{"formula": "K3RbAg2Bi2", "sg": "Pm", "xc": "HSE06", "remark": "without LO-TO splitting", "top optical phonon [cm-1]": 163}
{"formula": "Zr3AgZn2", "sg": "No. 123", "case": "(001) in-plane biaxial strain of -0.8%", "xc": "PET-MAD-S 1.6 (machine-learned potential)", "remark": "without LO-TO splitting", "top optical phonon [cm-1]": 188}
{"formula": "Ge3Pb3C2", "sg": "No. 160", "xc": "PBEsol", "remark": "without LO-TO splitting", "top optical phonon [cm-1]": 722}
{"formula": "Y2LaSi6", "sg": "No. 191", "xc": "PET-OMat-S (machine-learned potential)", "remark": "without LO-TO splitting", "top optical phonon [cm-1]": 424}
{"formula": "Ti2Sn2O7", "sg": "No. 12", "xc": "PBEsol", "remark": "without LO-TO splitting", "top optical phonon [cm-1]": 719}
{"formula": "Mo2Pd5Ir", "sg": "No. 38", "case": "under +3.38% shear between [100] and [001]", "xc": "SevenNet-0 (machine-learned potential)", "remark": "without LO-TO splitting", "top optical phonon [cm-1]": 200}
{"formula": "InGa3P2As2", "sg": "P3m1", "case": "at 2 GPa", "xc": "GFN1-xTB (tight binding)", "remark": "without LO-TO splitting", "top optical phonon [cm-1]": 369}
{"formula": "BeMgCd2Te4", "sg": "No. 111", "case": "(001) in-plane biaxial strain of +1.6%", "xc": "PBEsol", "remark": "without LO-TO splitting", "top optical phonon [cm-1]": 404}
{"formula": "LaNiCuGa", "sg": "No. 160", "case": "-1.5% axial strain in the [1-100] direction", "xc": "MACE-MPA-0 (machine-learned potential)", "remark": "without LO-TO splitting", "top optical phonon [cm-1]": 211}
{"formula": "CdGeP2 chalcopyrite", "case": "-1.5% axial strain in the [001] direction", "xc": "PET-OMat-S (machine-learned potential)", "remark": "without LO-TO splitting", "top optical phonon [cm-1]": 368}
{"formula": "Cd3HgZn2S6", "sg": "No. 156", "xc": "r²SCAN", "remark": "without LO-TO splitting", "top optical phonon [cm-1]": 330}
{"formula": "Cd4HgZnTe6", "sg": "P3m1", "xc": "HSE06", "remark": "without LO-TO splitting", "top optical phonon [cm-1]": 180}
{"formula": "RbPbIrH6", "sg": "F-43m", "xc": "HSE06", "remark": "without LO-TO splitting", "top optical phonon [cm-1]": 2028}
{"formula": "NaHS", "sg": "P21/m", "xc": "BEEF-vdW", "remark": "without LO-TO splitting", "top optical phonon [cm-1]": 2606}
{"formula": "Cs2AgRhCl6", "sg": "P-3m1", "xc": "vdW-DF3-opt2", "remark": "without LO-TO splitting", "top optical phonon [cm-1]": 300}
{"formula": "LiSb3O4I2", "sg": "No. 38", "xc": "PBEsol", "remark": "without LO-TO splitting", "top optical phonon [cm-1]": 505}
{"formula": "Ba4Ge3O10", "sg": "No. 139", "case": "+1.5% axial strain in the [110] direction", "xc": "HSE06", "remark": "without LO-TO splitting", "top optical phonon [cm-1]": 637}
{"formula": "ZnIn2Se4", "sg": "No. 160", "case": "with the lattice vectors of ZnIn2S4", "xc": "SevenNet-l3i5+D3(BJ) (machine-learned potential)", "remark": "without LO-TO splitting", "top optical phonon [cm-1]": 277}
{"formula": "MgZrNi2", "sg": "Fm-3m", "case": "+1.5% shear strain between [001] and [110]", "xc": "vdW-DF2", "remark": "without LO-TO splitting", "top optical phonon [cm-1]": 293}
{"formula": "CdO", "sg": "Fm-3m", "case": "-0.8% uniaxial strain along [001]", "xc": "PBEsol", "remark": "without LO-TO splitting", "top optical phonon [cm-1]": 276, "observed": "unstrained CdO (rocksalt, Fm-3m): highest zone-centre phonon = 262 cm⁻¹ (infrared measurements)"}
{"formula": "RuNO2F6", "sg": "No. 65", "xc": "HSE06+D3(BJ)", "remark": "without LO-TO splitting", "top optical phonon [cm-1]": 2524}
{"formula": "Sm2Ag2ZnHgGa4", "sg": "No. 21", "xc": "PET-OMat-S (machine-learned potential)", "remark": "without LO-TO splitting", "top optical phonon [cm-1]": 245}
{"formula": "SrSbBiO6", "sg": "No. 149", "xc": "SevenNet-0 (machine-learned potential)", "remark": "without LO-TO splitting", "top optical phonon [cm-1]": 579}
{"formula": "ZnS", "sg": "No. 160", "xc": "r²SCAN", "remark": "without LO-TO splitting", "top optical phonon [cm-1]": 340, "observed": "ZnS (F-43m): highest zone-centre phonon = 277.5 cm⁻¹ (16 K, Raman scattering)"}